Calculated properties

| Crystal | Symmetry | Case | Functional | Remark | Result | expt. |
|---|---|---|---|---|---|---|
| Ag2Y3Si4(0 1 0) | #12 | film thickness 6.3 Å | DFT (LDA) | doubtful: it includes the strain energy of another functional's geometry | surface formation energy 1.52 J m⁻² | - |
| Zr2HfS6 | - | 2D form | DFT-r2SCAN | - | cell parameter a 6.363 Å; z_max − z_min of the atomic positions 2.868 Å | - |
| Ni2PtSi4 | #166 | - | SCAN+rVV10 | doubtful: it includes the strain energy of another functional's geometry | E_f -0.54 eV/atom | - |
| Pt4Ag | R-3m | (10-11) surface, 9.5 Å film | r2SCAN+SOC | - | DOS within ~0.2 eV of EF 1.212 states/eV per atom | - |
| Zn3TiZr2(1 0 1) | #123 | film thickness 12.2 Å | vdW-DF3-opt1 | - | work function φ 4.13 eV | - |
| CuErSi | #194 | - | DFT-HSE06 | doubtful: the cells may be in different spin or electronic states, so their differences needn't come from the stated change | DOS within ~0.4 eV of EF 0.255 states/eV per atom; spin polarization around the Fermi energy 21.86 %; maximum local spin moment 3.030 Bohr magnetons | ordered moment = 9.1 μB (for Er, neutron powder diffraction) |
| AlGa6As5Sb2 | #1 | tellurium at the antimony position (next to 3 Al and 1 Ga), 1-in-6 replacement | DFT-r2SCAN | - | cell parameter a 4.132 Å; unit cell dimension b 4.121 Å; lattice parameter c 23.64 Å; mean distance between the dopant and its 4 nearest neighbours 2.707 Å; ΔV/V (per-atom volumes) 0.882 % | - |
| Sb2SSe2 | R3m | - | r2SCAN+rVV10 | - | CBM effective mass 0.21 m_e | - |